Within BEEF-vdW, monoclinic MgSbO<sub>2</sub>F (P2<sub>1</sub>/m, #11) (uniaxially strained by -1% along [001]) is found to have a volume of 14 Å³/atom.
orthorhombic ZrSi<sub>2</sub>C<sub>3</sub> (Pmm2, #25) was studied in HSE06, where its volume equals 12 Å³/atom.
Within HSE06, monoclinic W<sub>2</sub>S<sub>3</sub>O<sub>3</sub> (C2/m, #12) (remark: doubtful: it relaxed to a cell whose proportions differ from the given one's by over 8%) is found to have a volume of 23 Å³/atom.
hexagonal SrCuGe (P6<sub>3</sub>/mmc, #194) was studied in LDA, where its volume equals 22 Å³/atom.
Cd6SnO8 (Fm-3m) was studied in PET-OMAD-S (machine-learned potential), where its volume equals 14 Å³/atom.
Within PET-OMat-S (machine-learned potential), rhombohedral ZnSc<sub>4</sub>As<sub>4</sub>S (R3m, #160) is found to have a volume of 27 Å³/atom.
Within r2SCAN, Sr6HfO8 (Fm-3m) is found to have a volume of 17 Å³/atom.
trigonal ordered Sn<sub>0.125</sub>Si<sub>0.375</sub>Ge<sub>0.5</sub> (P3m1, #156) was studied in r2SCAN, where its volume equals 23 Å³/atom.
Within MACE-MPA-0 (machine-learned potential), tetragonal Pd<sub>2</sub>PtSn (P4/mmm, #123) is found to have a volume of 17 Å³/atom.
Within HSE06+D3, cubic GeF<sub>4</sub> (germanium tetrafluoride) (I-43m, #217) (external pressure of 1 GPa) is found to have a volume of 15 Å³/atom. In experiments on GeF4 (I-43m) at ambient pressure, the volume is 16.50 Å³/atom (diffraction).
orthorhombic GeSn<sub>3</sub>Te<sub>3</sub>Se (Amm2, #38) was studied in HISS, where its volume equals 30 Å³/atom.
orthorhombic InSnF<sub>5</sub> (Immm, #71) was studied in r2SCAN, where its volume equals 21 Å³/atom.
rhombohedral ordered Mg<sub>0.4</sub>Cd<sub>0.6</sub>S (R-3m, #166) was studied in SevenNet-l3i5 (machine-learned potential), where its volume equals 20 Å³/atom.
Within LDA, orthorhombic TiMoTe<sub>4</sub> (Pmmn, #59) is found to have a volume of 25 Å³/atom.
Within vdW-DF-C09, SrCu2O3 (Cmmm) (at 15 GPa) is found to have a volume of 12 Å³/atom.
monoclinic Hg<sub>4</sub>SeS<sub>2</sub>Te (Pm, #6) was studied in r²SCAN+D3(BJ)-ATM, where its volume equals 29 Å³/atom.